Computed values

MgYAuGa (F-43m) by r²SCAN+SOC → atomic volume 20.3 Å³/atom
Cd2HgS2Te (Imm2), +3% (010) biaxial strain by Stillinger-Weber (force field) → atomic volume 28.6 Å³/atom
Ba2AuIn3 (Cm), at 8 GPa by r²SCAN+SOC → atomic volume 26.4 Å³/atom
Y2Si2Se7 (C2/m) by SevenNet-l3i5 (machine-learned potential) → atomic volume 29.2 Å³/atom
AgTlGeF6 (P312) by GGA-PBEsol → atomic volume 17.9 Å³/atom
Co3Ag2Sn (C2/m) by BEEF-vdW → atomic volume 15.6 Å³/atom
SrPt3P (I4mm) by GGA-PBEsol → atomic volume 17.9 Å³/atom
LaTaNi2Ge2 (P-3m1) by MACE-MPA-0 (machine-learned potential) → atomic volume 17.9 Å³/atom
BaSr2Pb3Se6 (C2/m) by PET-MAD-S 1.6 (machine-learned potential) → atomic volume 31.2 Å³/atom
baddeleyite-type NbNO (P21/c), +0.5% (010) biaxial strain by GGA-PBEsol → atomic volume 10.6 Å³/atom [observed: unstrained NbNO (P21/c): volume 10.65 Å³/atom (diffraction)]
ZnO (I4cm) by GGA-PBEsol → atomic volume 13.2 Å³/atom [observed: ZnO (P63mc): volume 11.90 Å³/atom (293 K, diffraction)]
Ag2GaScS4 (I-4) by DFT-LDA → atomic volume 21.5 Å³/atom